{"formula": "Ca₂Rh₆GaSnGe₂", "sg": "P6̄m2, No. 187", "xc": "r2SCAN meta-GGA", "formation energy from the elements [eV/atom]": -0.68}
{"formula": "Cd₂Y", "sg": "Fd3̄m, No. 227", "case": "using the Mg₂Y cell parameters", "xc": "r2SCAN meta-GGA", "mean nearest-neighbor separation [angstrom]": 3.197, "mean bond length between the Cd site and its 6 nearest neighbours [angstrom]": 3.023}
{"formula": "Sb2S2Se", "sg": "R-3m", "case": "-0.75% biaxial strain in the (0001) plane", "xc": "HSE06+D3", "theoretical direct band gap [eV]": 1.035, "avg. in-plane stress (+ = tension) [GPa]": -0.853, "observed": "Sb2S2Se (alloy, Pnma): band gap = 1.42 eV (film, optical transmission)"}
{"formula": "SrPb3S4", "sg": "R-3m", "case": "+0.5% uniaxial strain along [1-100]", "xc": "HSE06 hybrid DFT", "volume [Å3/atom]": 27.0}
{"formula": "Sc₃NiCu₂", "sg": "Cmmm, No. 65", "xc": "r2SCAN meta-GGA", "cell parameter a [angstrom]": 4.542, "lattice parameter b [angstrom]": 13.57, "lattice parameter c [angstrom]": 3.208, "mass per unit volume [g/cc]": 5.384, "mean nearest-neighbor separation [angstrom]": 2.748, "shortest Cu nearest-neighbour distance [angstrom]": 2.771}
{"formula": "Cu₃AgSi₂Se₆", "sg": "P1, No. 1", "xc": "HSE06 hybrid DFT", "volume [Å3/atom]": 22.0}
{"formula": "Zr₃BC₃", "sg": "P4/mmm, No. 123", "xc": "HSE06 hybrid DFT", "min. optical phonon freq. at Γ (imag. as negative) [cm^-1]": 143.0}
{"formula": "Au2WS4", "sg": "I-42m", "xc": "optB88-vdW", "min. optical phonon freq. at Γ (imag. as negative) [cm^-1]": 31.41}
{"formula": "Al₈NP₇", "sg": "P4̄m2, No. 115", "case": "P = 6 GPa", "xc": "r2SCAN meta-GGA", "volume change [%]": -5.300}
{"formula": "TaRh2Cu", "sg": "P4/mmm", "xc": "DFT (PBEsol)", "min. optical phonon freq. at Γ (imag. as negative) [cm^-1]": 126.9, "phonon-induced electrical resistivity parallel to the basal plane at room temperature [μΩ cm]": 8.829, "phonon-induced electrical resistivity in the c direction at room temperature [μΩ cm]": 9.230, "e-ph coupling constant": 0.094, "300 K electron mean free path [nm]": 36.91}
{"formula": "AlCo₆P₄", "sg": "P6̄m2, No. 187", "xc": "r2SCAN meta-GGA", "density of states within about 0.4 eV of the Fermi energy [states/eV per atom]": 0.575}
{"formula": "ZnTa₂O₆", "sg": "Imm2, No. 44", "xc": "r2SCAN meta-GGA", "remark": "doubtful", "conduction-band effective mass [m_0]": 0.80}
{"formula": "TaNbV₃", "sg": "Cm, No. 8", "case": "P = 6 GPa", "xc": "DFT (PBEsol)", "density of states within about 0.2 eV of the Fermi energy [states/eV per atom]": 1.483}
{"formula": "Ba₂Hg₃Ga", "sg": "Pmm2, No. 25", "xc": "HSE06 hybrid DFT", "formation energy from the elements [eV/atom]": -0.52}
{"formula": "TiNbAl6", "sg": "C2/m", "xc": "DFT (PBEsol)", "formation energy from the elements [eV/atom]": -0.42}
{"formula": "Sc₂ZrRu₃Si₃", "sg": "Amm2, No. 38", "xc": "r2SCAN meta-GGA", "density of states within about 0.2 eV of the Fermi energy [states/eV per atom]": 0.339}
{"formula": "HfIrCu", "sg": "Cmcm", "case": "+1.6% biaxial strain in the (010) plane, other dimensions held", "xc": "HSE06 hybrid DFT", "density of states within about 0.2 eV of the Fermi energy [states/eV per atom]": 0.466, "strain energy per atom [meV per atom]": 10.62, "avg. in-plane stress (+ = tension) [GPa]": 6.279}
{"formula": "Al2Se5", "sg": "C2/m", "case": "-3% uniaxial strain along [010], other dimensions held", "xc": "DFT-LDA", "strain energy per atom [meV per atom]": 7.163, "stress along the uniaxial loading direction (positive for tension) [GPa]": -3.337}
{"formula": "TiGe", "sg": "Pnma, No. 62", "xc": "PET-MAD-S 1.6 (machine-learned potential)", "remark": "without LO-TO splitting", "highest Γ-point phonon frequency [cm^-1]": 287}
{"formula": "RbKO₂", "sg": "C2/c, No. 15", "xc": "HSE06 hybrid DFT", "remark": "without LO-TO splitting", "highest Γ-point phonon frequency [cm^-1]": 887}
{"formula": "ScRhZn₂", "sg": "I4/mmm, No. 139", "xc": "DFT (PBEsol)", "remark": "without LO-TO splitting", "highest Γ-point phonon frequency [cm^-1]": 284}
{"formula": "BaCdAu₂Zn", "sg": "F222, No. 22", "xc": "r2SCAN+SOC", "volume [Å3/atom]": 24.2}
{"formula": "Gd₂O₂Se", "sg": "P3̄m1, No. 164", "xc": "HSE06 hybrid DFT", "theoretical electronic band gap [eV]": 3.05, "observed": "band gap = 3.6 eV (powder)"}
{"formula": "Zr₂Si₂TeSe", "sg": "P4mm, No. 99", "case": "(110) biaxial strain, ε = +2%", "xc": "r2SCAN meta-GGA", "strain along the (110) plane normal [%]": -0.590}
{"formula": "Al₂In₂PAsSb₂", "sg": "Cm, No. 8", "case": "-1.5% uniaxial deformation along [100]", "xc": "BEEF-vdW", "min. optical phonon freq. at Γ (imag. as negative) [cm^-1]": 35.61}
{"formula": "delta′-NbN", "case": "(112̄0) biaxial strain, ε = +1%", "xc": "HSE06 hybrid DFT", "remark": "without LO-TO splitting", "highest Γ-point phonon frequency [cm^-1]": 676}
{"formula": "Ag₂Ga₂STe₃", "sg": "C2, No. 5", "xc": "DFT (PBEsol)", "min. optical phonon freq. at Γ (imag. as negative) [cm^-1]": 27.79}
{"formula": "CdVPd₂", "sg": "P4/mmm, No. 123", "xc": "HISS", "volume [Å3/atom]": 15.2}
{"formula": "TaNiTi₂", "sg": "P4/mmm, No. 123", "xc": "r2SCAN meta-GGA", "density of states within about 0.2 eV of the Fermi energy [states/eV per atom]": 0.805, "mean Fermi velocity ⟨vF⟩ [10⁵ m/s]": 2.585, "orientationally averaged unscreened plasma frequency [eV]": 3.449, "bare in-plane plasma frequency ωp,ab [eV]": 3.591, "bare c-axis plasma frequency ωp,c [eV]": 3.146, "direction-averaged resistivity scaling figure of merit (ρ0λ) [10⁻¹⁶ Ω m²]": 14.27}
{"formula": "B₄AsP₃", "sg": "Cm, No. 8", "xc": "DFT (PBEsol)", "conduction-band effective mass [m_0]": 0.34}
{"formula": "Li₃Lu₃ZnAg₂", "sg": "P6̄, No. 174", "xc": "vdW-DF-cx", "remark": "doubtful: it includes the strain energy of another functional's geometry", "formation energy referenced to the P6̄2m phases of LiLuZn and LiLuAg [meV per atom]": 1.882}
{"formula": "Al6GaSb3As4", "sg": "R3m", "xc": "GAM", "formation energy from the elements [eV/atom]": 0.22}